First-principles data

Task: estimate the DFT-PBEsol result for spinel-type Fe2AlO4 (+2.4% shear, axes [001] and [110]).
Answer: magnetic moment 1.3 Bohr magnetons per atom

Q: What does SCAN give for Co2NiCu (space group No. 139)?
A: The magnetic moment is 1.1 Bohr magnetons per atom.

Q: What does SCAN give for AgRu3Si2 (space group No. 191)?
A: The magnetic moment is 0.5 Bohr magnetons per atom.

Task: estimate the PBE+U result for CaFeSi2O6 (space group C2/c).
Answer: magnetic moment 0.4 Bohr magnetons per atom

Task: estimate the WC result for L10 CoPt (space group No. 123).
Answer: magnetic moment 1.1 Bohr magnetons per atom
Experimentally, CoPt (P4/mmm) has a net moment of 1.2 μB/atom.

Q: What does revPBE give for Na2VAlO4 (space group No. 12) (FM ordering)?
A: The magnetic moment is 0.2 Bohr magnetons per atom.

Task: estimate the DFT (LDA) result for PbFe2HfO6 (space group R32).
Answer: magnetic moment 0.7 Bohr magnetons per atom

Q: What does DFT-PBEsol give for RbCoF3 (space group Pm-3m)?
A: The magnetic moment is 0.0 Bohr magnetons per atom.

Q: What does DFT (LDA) give for Gd3AlC (space group No. 221) (biaxially strained by -0.5% in the (001) plane)?
A: The magnetic moment is 4.2 Bohr magnetons per atom.

Q: What does hybrid DFT (HSE06) give for a sheet of MnPO3 (remark: not the ground state)?
A: The magnetic moment is 1.0 Bohr magnetons per atom.

Task: estimate the PBE+D3(BJ) result for VMn3O8 (space group No. 166) (+1.5% strain applied along the [11-20] axis).
Answer: magnetic moment 0.8 Bohr magnetons per atom

Task: estimate the HSEsol result for VSn2S5Se (space group No. 156) (-0.8% strain applied along the [1-100] axis).
Answer: magnetic moment 0.1 Bohr magnetons per atom

Task: estimate the DFT-PBEsol result for MnGaSe2I (space group No. 10) (using the MnGaSe2Br cell parameters).
Answer: magnetic moment 0.9 Bohr magnetons per atom

Q: What does DFT-PBE give for vanadium trioxide (V2O3) (space group No. 62) (using the Ti2O3 cell parameters)?
A: The magnetic moment is 0.7 Bohr magnetons per atom.

Task: estimate the MS2 result for SrAsFeMnO6 (space group No. 146).
Answer: magnetic moment 0.2 Bohr magnetons per atom

Task: estimate the DFT (r2SCAN) result for Cd2MnSeTe2 (space group No. 44) (biaxially strained by -2% in the (001) plane).
Answer: magnetic moment 0.8 Bohr magnetons per atom

Q: What does PBE+U give for LiMgFeF6 (space group No. 163)?
A: The magnetic moment is 0.6 Bohr magnetons per atom.

Q: What does rev-vdW-DF2+U give for TiV3O8 (space group No. 65)?
A: The magnetic moment is 0.2 Bohr magnetons per atom.

Q: What does DFT (r2SCAN) give for CuCo4Ni3 (space group No. 115)?
A: The magnetic moment is 1.1 Bohr magnetons per atom.

Q: What does DFT (LDA) give for a sheet of AgCrP2Se6 (uniaxial strain of +2.4% in the sheet plane, transverse to the shortest primitive vector)?
A: The magnetic moment is 0.3 Bohr magnetons per atom.

Task: estimate the PBE+U result for GdCu8As2P3 (space group No. 59).
Answer: magnetic moment 0.5 Bohr magnetons per atom

Q: What does WC give for CoPd2NiAl4 (space group No. 107)?
A: The magnetic moment is 0.1 Bohr magnetons per atom.

Q: What does DFT-PBEsol give for KBiRu2O6 (space group No. 44) (-4.5% strain applied along the [001] axis)?
A: The magnetic moment is 0.3 Bohr magnetons per atom.

Task: estimate the DFT-PBE result for a sheet of FeGa2S4 (+1.5% biaxial strain in its plane).
Answer: magnetic moment 0.6 Bohr magnetons per atom

Task: estimate the DFT-PBE result for VTaO4 (space group No. 109).
Answer: magnetic moment 0.3 Bohr magnetons per atom

Task: estimate the DFT-PBEsol result for TaVSe5 (space group No. 107).
Answer: magnetic moment 0.1 Bohr magnetons per atom

Task: estimate the WC result for Ni4MnAg3 (space group No. 139).
Answer: magnetic moment 0.7 Bohr magnetons per atom

Task: estimate the DFT-PBE result for Sr5Co5In (space group No. 187).
Answer: magnetic moment 0.6 Bohr magnetons per atom

Task: estimate the DFT-PBE result for CoPdF4 (space group Cmmm).
Answer: magnetic moment 0.2 Bohr magnetons per atom

Q: What does DFT (LDA) give for Co2NiFe (space group No. 139)?
A: The magnetic moment is 1.6 Bohr magnetons per atom.

Q: What does RPBE give for V2SSe2 (space group No. 164)?
A: The magnetic moment is 0.8 Bohr magnetons per atom.

Task: estimate the DFT-PBEsol result for LiVF3 (space group No. 148) (biaxially strained by -3% in the (0001) plane).
Answer: magnetic moment 0.0 Bohr magnetons per atom